| formula | symmetry | system | method | result | measured |
|---|---|---|---|---|---|
| GeV2S4 | Fd-3m | (110) surface | DFT-r2SCAN | vacuum work function 5.40 eV | - |
| KFeO2 | Fdd2 | - | DFT-r2SCAN | net magnetization 0.00 Bohr magnetons per atom | - |
| CaFeGe | P4/nmm | - | DFT-r2SCAN | crystallographic density Dx 4.65 g/cc; energy of cohesion 3.95 eV/atom; N(EF) 0.017 per eV per atom | - |
| RbLuSb2O7 | Imma | - | DFT-r2SCAN | modulus of elasticity in shear 92 GPa; E-modulus 230 GPa | - |
| ScTiRuO6 | Pmn21 | - | r²SCAN+U | crystallographic density Dx 4.79 g/cc; energy relative to competing phases 56 meV atom⁻¹ | - |
| Ca2FeAl2Si3O12(OH) | P21/m | - | r²SCAN+U | E(trial's own order) − E(lowest order found, collinear or not) 0.0 meV per magnetic atom; frozen-geometry noncollinear (NCL) energy gain 0.0 meV per magnetic atom; energy gain of noncollinear order over the lowest collinear state 0.0 meV per magnetic atom; noncoplanar stabilization energy relative to the most stable coplanar or collinear spin configuration 0.0 meV per magnetic atom; stabilization energy of the lowest collinear or noncollinear state relative to the ferromagnet 9 meV per magnetic atom; μ₀M (noncollinearity allowed) 0.00 T | - |
| W2MoO7 | P21/c | - | r²SCAN+U+rVV10 | formation energy -2.08 eV/atom | - |
| Pt2Au2IrO5 | Pmn21 | - | DFT-r2SCAN | crystallographic density Dx 14.01 g/cc; energy relative to competing phases 106 meV atom⁻¹; energy of cohesion 4.43 eV/atom; N(EF) 0.26 per eV per atom | - |
| Na4Ba2Pb2Te3 | R-3m | - | optB86b-vdW | net magnetization 0.00 Bohr magnetons per atom | - |
| ferric orthophosphate (FePO4) | C2221 | - | DFT-r2SCAN | bulk modulus B0 9 GPa | FePO4 (P3121): bulk modulus 24.2 GPa (high-pressure neutron powder diffraction) |
| LaTiAs2 | Cmcm | - | r²SCAN+rVV10 | crystallographic density Dx 6.00 g/cc; energy relative to competing phases 330 meV atom⁻¹; energy of cohesion 4.95 eV/atom; N(EF) 0.10 per eV per atom | - |
| LuMnAsTe | P4/nmm | - | r²SCAN+rVV10 | modulus of elasticity in shear 16 GPa; E-modulus 43 GPa | - |